Computed values

Mn5O8 [R-3m], Cl substituting for O (3-fold site), 1 in 16 by r²SCAN => maximum atom-resolved spin moment 4.378 μ_B
BaCoO3 (barium cobaltite) [Cmcm] by HSE => maximum atom-resolved spin moment 2.142 μ_B; vs experiment: BaCoO3 (P63/mmc): ordered moment = 0.53 μB (for Co, by neutron diffraction, on a powder)
α-lead(II) oxide, Ir atom occupying a Pb lattice site (Ir_Pb), 1 of 16 replaced by DFT-LDA (remark: doubtful: differences from other cells or methods may come from unequal k-meshes, smearings or other settings) => maximum atom-resolved spin moment 0.703 μ_B
(100)-oriented orthorhombic LuFeO3 surface, 8.3 Å thick film by HSE => maximum atom-resolved spin moment 4.162 μ_B
VNbO4 [P-421m] by r²SCAN => maximum atom-resolved spin moment 1.799 μ_B
(10-10)-oriented Rb2LiCrBr6 surface [P-3m1], 12.6 Å thick film by HISS => maximum atom-resolved spin moment 3.051 μ_B
V2CdBr6, 2D slab by vdW-DF-cx => maximum atom-resolved spin moment 2.794 μ_B
KCr3S5 [C2/m], neutral vacancy on the Cr sublattice (V_Cr) (site 4 of 4), 36-site supercell by ωB97X (remark: not the ground state; doubtful: a reported test of magnetic order or of stability may not show what is said of it) => maximum atom-resolved spin moment 3.019 μ_B
Ba3P2O8 [R-3m], Sc substituting for Ba (6-fold site), 8.33% Sc by r²SCAN (remark: doubtful: the cells may differ in a second way, such as a distortion that only some of them made, so their differences needn't come from the stated change) => maximum atom-resolved spin moment 0.734 μ_B
(100)-oriented Na2SrCoO4 surface [I-4], 11.4 Å thick film by GGA-PBEsol => maximum atom-resolved spin moment 1.879 μ_B
(010)-oriented LiMnF4 surface [P21/c], 11.6 Å thick film by r²SCAN => maximum atom-resolved spin moment 3.433 μ_B
Co2Ge3O8 [C2/m] by r2SCAN+rVV10 => maximum atom-resolved spin moment 2.590 μ_B